Calculated properties

1. lithium magnesium molybdenum chloride (LiMgMoCl6) in P-31c, no. 163: r²SCAN+U mean atomic volume 22.2 Å^3/atom
2. LaAuS2 in C2/m: r²SCAN+rVV10 mean atomic volume 27.4 Å^3/atom
3. barium lanthanum sulfide (BaLa5S8) in I-4, no. 82: DFT (r2SCAN) mean atomic volume 24.8 Å^3/atom
4. Ir5Mg2B2P in P4/mbm, no. 127: DFT (r2SCAN) mean atomic volume 12.6 Å^3/atom
5. intermetallic LaScZn2In2 in P3m1, no. 156: DFT (r2SCAN) mean atomic volume 22.9 Å^3/atom
6. C13H13BrN2O5 in P21, no. 4: r²SCAN+rVV10 mean atomic volume 9.8 Å^3/atom
7. europium magnesium iron hydride (Eu4Mg4Fe3H22) in P-43m, no. 215: DFT (r2SCAN) mean atomic volume 9.4 Å^3/atom
8. cesium sodium erbium fluoride (Cs2NaErF6) in Fm-3m, no. 225: DFT (r2SCAN) mean atomic volume 18.1 Å^3/atom
9. CsRbY2Se4 in P-6m2: r²SCAN+rVV10 mean atomic volume 31.0 Å^3/atom
10. C3H9ClN4O7 in P-1, no. 2: r²SCAN+rVV10 mean atomic volume 9.5 Å^3/atom [measured: volume 9.92 Å³/atom (100 K, diffraction)]
11. strontium cobalt oxide (Sr2Co2O5) in Pm, no. 6: r²SCAN+U mean atomic volume 13.2 Å^3/atom [measured: Sr2Co2O5 (Ima2): volume 13.36 Å³/atom (diffraction)]
12. thallium silver neptunium bromide (Tl2AgNpBr8) in P2/m, no. 10: r²SCAN+rVV10 mean atomic volume 33.8 Å^3/atom